Simulation summary

chalcopyrite silver gallium sulfide, +3% biaxial strain parallel to (110), zero out-of-plane strain by PET-OMat-S (machine-learned potential) (remark: without LO-TO splitting) -> ω_max(Γ) 306 1/cm; vs observed: unstrained AgGaS2 (I-42d): highest zone-centre phonon 368.3 cm⁻¹ (E(TO) mode)
trigonal Ba2LaS3 (P-3m1) by r2SCAN -> DOS within ~0.2 eV of E_F 0.333 states/eV per atom